ScBrI2 (C2/m, no. 12); HSE06+D3; volume: 36 Å³ per atom
Cd2OS (P3m1, no. 156), at 2 GPa; r²SCANh; volume: 20 Å³ per atom
MgGa2Te2Se2 (C2, no. 5); SevenNet-0 (machine-learned potential); volume: 29 Å³ per atom
ordered Ta0.5Nb1.5Au3 (Amm2, no. 38); PET-OMAD-S (machine-learned potential); volume: 17 Å³ per atom
Ag2CdSiSSe3 (Cm, no. 8), +2% biaxial strain in the (001) plane; HSE12; volume: 25 Å³ per atom
Cu3Pt (Pm-3m); LDA; volume: 12 Å³ per atom
PbPo (F-43m, no. 216); OFR2; volume: 49 Å³ per atom; vs experiment: PbPo (Fm-3m): volume = 35.77 Å³/atom (diffraction)
HfZr2SiO8 (I-42m); HSE; volume: 11 Å³ per atom
MgMnPt2 (Pmmm), at 1.5 GPa; SevenNet-0 (machine-learned potential); volume: 16 Å³ per atom
Au3PS4 (I-42m, no. 121); r²SCAN; volume: 21 Å³ per atom
K2Li2Cd2Se3S (C2, no. 5); PET-MAD-S 1.6 (machine-learned potential); volume: 25 Å³ per atom
Nb4W3Mo2 (P-3m1, no. 164); HISS; volume: 16 Å³ per atom
TlSbF4 (C2, no. 5), +1% biaxial strain in the (001) plane; MACE-MPA-0 (machine-learned potential); volume: 24 Å³ per atom; vs experiment: unstrained TlSbF4 (P21/c): volume = 18.04 Å³/atom (diffraction)
K2SCl4IBr (I4, no. 79); PET-OMAD-S (machine-learned potential); volume: 28 Å³ per atom
Sn2Ge5C (Cmm2, no. 35); GGA-PBEsol; volume: 22 Å³ per atom
CsRbTe (P4/nmm, no. 129), +1.5% biaxial strain in the (001) plane; r²SCAN; volume: 57 Å³ per atom
LaTi2PdRh (Fmm2, no. 42); r²SCAN; volume: 20 Å³ per atom
TiSi4C5 (Imm2, no. 44); r²SCAN; volume: 11 Å³ per atom
HfTi3Rh4As4 (P-43m, no. 215); SOGGA11; volume: 17 Å³ per atom
TiNb3B4 (Pmm2, no. 25); r²SCAN+SOC; volume: 11 Å³ per atom
CrF6 (R-3); rVV10; volume: 13 Å³ per atom
ordered In0.5Ga0.5S (Pmn2_1, no. 31); PET-OMAD-S (machine-learned potential); volume: 21 Å³ per atom
FrCdCl3 (Pm-3m); LAK; volume: 30 Å³ per atom
VS2 (P4_2/mnm, no. 136); MACE-MPA-0 (machine-learned potential); volume: 17 Å³ per atom